Compound  Space group  Method  Volume [Å^3/atom]  experiment
palladium telluride PdTe4  No. 53  r²SCAN+rVV10  28.1  -
calcium titanium oxide Ca4TiO5  No. 166  r²SCAN  12.9  -
copper hafnium vanadium oxide CuHfVO5  No. 2  r²SCAN  13.7  -
SnSi5  P21/m  r²SCAN  22.1  -
strontium molybdenum oxide Sr2MoO4  No. 56  r²SCAN+U  14.5  -
TiSbCO5  No. 14  r²SCAN+U+rVV10  12.6  -
gadolinium ruthenium oxide GdRuO4  No. 2  r²SCAN  12.3  -
titanium technetium oxide TiTc3O12  No. 160  r²SCAN  13.5  -
PdTi3O8  P2/m  HSE  10.3  -
yttrium indium hafnium telluride YInHfTe5  No. 62  r²SCAN+rVV10  33.4  -
HfWRu  P3m1  r²SCAN  16.5  -
bismuth vanadium oxide BiVO4  No. 125  r²SCAN  12.6  BiVO4 (Pbcn): volume = 13.46 Å³/atom (diffraction)